| Compound | Symmetry | System | Method | Remark | Result | experiment |
|---|---|---|---|---|---|---|
| Cu₂Hg₄Al₂Te₃Se₅ | Pm | - | r2SCAN | doubtful: the gap is so narrow that the bands may be inverted | me* 0.05 mₑ | - |
| IrPt₃ | Pm-3m | neutral iridium-on-platinum antisite defect, 32-atom supercell, Ir-rich conditions | BEEF-vdW | doubtful: it includes the strain energy of another functional's geometry | energy of formation 0.14 eV | - |
| ZnAlNO | Pca21 | (100) surface, 11.0 Å film | HSE06 | - | calculated bandgap 3.01 eV | - |
| LaFeSi₃ | I4mm | neutral interstitial iron, supercell size: 25 atoms | PBEsol | doubtful: the average over energy may be far from the value at the Fermi level itself, and can even change the other way | density of electronic states g(E) within roughly 0.4 eV on either side of the Fermi level 0.481 states/eV per atom | - |
| gamma-InSe | - | indium-site beryllium (site 1 of 2), 1 out of 14 | rVV10 | - | lattice parameter along the a axis 4.083 Å; c-axis length 24.73 Å; average bond length at the dopant site (4 nearest neighbors) 2.345 Å; ΔV/V (per-atom volumes) -3.303 % | - |
| Ag₂TeS₃ | Cc | - | PBEsol | doubtful | me* 0.39 mₑ | - |
| Ti₃TaMo₈ | Immm | - | BEEF-vdW | - | density of electronic states g(E) within roughly 0.4 eV on either side of the Fermi level 0.776 states/eV per atom | - |
| YBO₂Se | Cmc2₁ | - | HSE06 | - | calculated bandgap 3.35 eV | band gap = 3.45 eV (optical) |
| GeSi5C2 | P3m1 | (11-20) surface, 8.4 Å film | BLYP | - | CBM depth below vacuum 4.25 eV | - |
| Mg2Sc3Pd4 | - | (0001) film, about 9 Å thick (on the ordered crystal's own axes), with Zr for the outermost Sc | HSEsol | - | calculated bandgap 0.00 eV | - |
| Zr₂WMoC₄ | P2/m | neutral tungsten-on-molybdenum antisite defect, 32-atom supercell, referenced to the pure elements | HSE06 | doubtful: it includes the strain energy of another functional's geometry | energy of formation -0.03 eV | - |
| Ga₈P₂As₄BiSb | I-42m | - | r2SCAN | - | formation energy from the elements -0.34 eV per atom | - |
| Sr₂HfS₄ | Pbam | - | HSE12s+SOC | - | calculated minimum direct energy gap 2.463 eV; hole conductivity effective mass (directional harmonic mean) 0.615 mₑ | - |
| FeCoPt | Cmcm | - | PBEsol+DMFT | - | maximum long-time d-shell magnetic moment in the paramagnetic phase 2.596 μ_B; maximum equal-time d-shell moment 2.811 μ_B | - |
| Co₂NiAl | I-4m2 | - | PBEsol | - | density of electronic states g(E) within roughly 0.2 eV on either side of the Fermi level 0.935 states/eV per atom; mean magnitude of the group velocity on the Fermi surface 2.210 10⁵ m/s; spin polarisation near the Fermi level -57.51 %; maximum local spin moment 1.372 μ_B | - |
| 1T-PtSe₂ | P-3m1 | platinum-site rhenium, 1 out of 9 | HSE06 | - | M_tot per cell 2.979 μ_B; maximum local spin moment 2.083 μ_B | - |